Calculated properties

When Cd3 Mg1 S4 [P3m1] is calculated with DFT-LDA, the calculated minimum direct band gap is 1.377 eV. We ran r2SCAN meta-GGA on Bi5 O4 Y3 [C2] and found that its ρ_calc is 7.713 g/cm^3, its nearest-neighbor distance averaged over all atoms is 2.404 Å, its lattice constant a is 7.066 Å, its b lattice parameter is 12.41 Å, its unit-cell edge length c is 7.009 Å and its angle between the a and c axes of the conventional cell is 105.5 °. We ran OFR2 on Ni1 Pt2 Se6 [R-3] (remark: doubtful: it includes the strain energy of another functional's geometry) and found that its ΔE_f is -0.40 eV/atom. We ran SevenNet-0 (machine-learned potential) on columbium (under biaxial strain of +1% in the (001) plane) and found that its strain energy E_s is 1.498 meV atom⁻¹ and its mean in-plane normal stress in the tension-positive convention is 1.290 GPa. We ran r2SCAN meta-GGA on lithium indate [P3m1] and found that its ΔE_f is -1.98 eV/atom. We ran DFT (PBEsol) on A15 trivanadium silicide (-0.8% [111] uniaxial strain) and found that its V/N is 12.5 Å³ per atom. In the lab, unstrained V3Si (Pm-3n) shows a volume of 13.24 Å³/atom (diffraction). We ran rVV10 on NiAs-type titanium(II) selenide (under biaxial strain of -2% in the (11-20) plane) and found that its near-Fermi-level density of states (DOS, window half-width ≈ 0.2 eV) is 0.711 states/eV per atom, its strain energy E_s is 8.469 meV atom⁻¹ and its mean in-plane normal stress in the tension-positive convention is -3.863 GPa. We ran PET-OMAD-S (machine-learned potential) on Cu1 Sn1 Ti1 Zn1 [Pmmm] and found that its compression modulus is 110 GPa.